mcbirneyite (Cu3V2O8): theory against experiment

Density
- calculated, r²SCANh: 4.52 g/cm³
- calculated, r2SCAN: 4.5 g/cm³
- calculated, r²SCAN+rVV10: 4.62 g/cm³
- calculated, r²SCAN+U+rVV10: 4.59 g/cm³
- calculated, r²SCAN+U: 4.5 g/cm³
- measured: 4.5 g/cm³ (mcbirneyite, calculated from X-ray cell)

Bulk modulus
- calculated, r2SCAN: 65.9 GPa
- calculated, r²SCAN+U: 78 GPa
- calculated, r²SCAN+U+rVV10: 89 GPa
- calculated, r²SCAN+rVV10: 82 GPa
- measured: 52 GPa (high-pressure synchrotron X-ray diffraction)

Band gap
- calculated, r²SCAN+rVV10: 1.08 eV
- calculated, PBEsol+DMFT: 1.95 eV
- calculated, r²SCAN+U+rVV10: 1.82 eV
- calculated, r²SCAN+U: 1.83 eV
- calculated, r²SCANh: 2.51 eV
- calculated, r2SCAN: 1.13 eV
- calculated, PBEsol: 0.00 eV
- calculated, HSE06: 3.27 eV
- measured: 2.18 eV (powder, diffuse reflectance)

Volume
- calculated, r2SCAN: 11.95 Å³/atom
- calculated, r²SCANh: 11.9 Å³/atom
- calculated, r²SCAN+U: 11.94 Å³/atom
- calculated, r²SCAN+U+rVV10: 11.69 Å³/atom
- calculated, PET-OMat-S (machine-learned potential): 13.13 Å³/atom
- calculated, HSE06: 12.71 Å³/atom
- calculated, r²SCAN+rVV10: 11.64 Å³/atom
- measured: 11.98 Å³/atom (diffraction)